Zr₆B₂CS₃ (space group C2/m), (100) surface, 7.5 Å thick film
functional: HSE
remark: doubtful: it includes the strain energy of another functional's geometry
surface formation energy: 1.26 J/m^2

tantalum oxide (TaO₂) (space group P2₁/c), (001) surface, 7.6 Å thick film
functional: HSE
calculated band gap: 0.00 eV
measured: TaO2 (P42/mnm): band gap 0.3 eV (film, spectroscopic ellipsometry)

Tl₃SeF (space group P2₁/m)
functional: HSE
remark: doubtful: it includes the strain energy of another functional's geometry
formation energy from the elements: -0.90 eV/atom

gold aluminum sulfide (AuAlS₂) (space group P2/c), (110) surface, 9.4 Å thick film
functional: HISS
remark: doubtful: it includes the strain energy of another functional's geometry
surface formation energy: 0.66 J/m^2

In₄GaP₄Sb (space group Imm2), (100) surface, 8.4 Å thick film
functional: BEEF-vdW
ionization potential (IP): 4.83 eV

WNi2 (space group Immm), (110) surface, 4.2 Å film
functional: HSE
remark: doubtful: it includes the strain energy of another functional's geometry
surface formation energy: 2.54 J/m^2

Y₈As₄PSe₃ (space group R-3m), neutral V_Se, 32-site supercell, all Δμ = 0 relative to the elemental phases
functional: r²SCAN+rVV10
E_form: 4.84 eV

cesium indium bromide (CsInBr₃) (space group R-3), neutral V_Br, supercell of 30 atoms
functional: MVS
calculated maximum gap around the Fermi energy: 0.419 eV
calculated highest occupied to lowest unoccupied eigenvalue gap: 0.000 eV

intermetallic La₉Ga₄ (space group I4/m), (101) surface, 9.3 Å thick film
functional: GGA-PBEsol
workfunction: 2.63 eV

barium palladium boride (BaPd₄B) (space group Pnma)
functional: MS-B86bl
average DOS within approximately ±0.4 eV of the Fermi level: 0.291 states/eV per atom

zirconium titanium nitride (Zr₂TiN) (space group Immm), (010) surface, 4.1 Å thick film
functional: HSE
workfunction: 3.09 eV

CuBSSe (space group Cc), (010) surface, 3.6 Å film
functional: PBEsol+D3(BJ)
ionization potential (IP): 5.63 eV

strontium iridium oxide (Sr₂IrO₃) (space group Immm)
functional: HSE
calculated band gap: 0.00 eV

intermetallic PtPdAgGa (space group P4mm)
functional: r²SCAN
average DOS within approximately ±0.4 eV of the Fermi level: 0.249 states/eV per atom

ScPd14Ag (space group P4/mmm), neutral Pd vacancy (site 2 of 5), 32-atom cell
functional: r²SCAN+D3(BJ)
average DOS within approximately ±0.4 eV of the Fermi level: 1.079 states/eV per atom

calcium tantalum nitride (CaTaN₂) (space group R-3m)
functional: HSE
remark: doubtful: it includes the strain energy of another functional's geometry
formation energy from the elements: -1.26 eV/atom
measured: formation enthalpy -1.668 eV/atom (powder, high-temperature oxide melt drop solution calorimetry)